First-principles data

When ZnTe (F-43m) (+0.8% uniaxial strain along [001]) is calculated with PBE, the average volume per atom is 29.6 Å3/atom. In the lab, unstrained ZnTe (F-43m) shows a volume of 28.22 Å³/atom (diffraction). We ran PBE on Hf₃N₆TiZr₂ (Cm) (uniaxial strain ε = -1% along [100]) and found that its longest Ti bond length in the first coordination shell is 2.265 Å and its mean transverse normal strain is 0.212 %.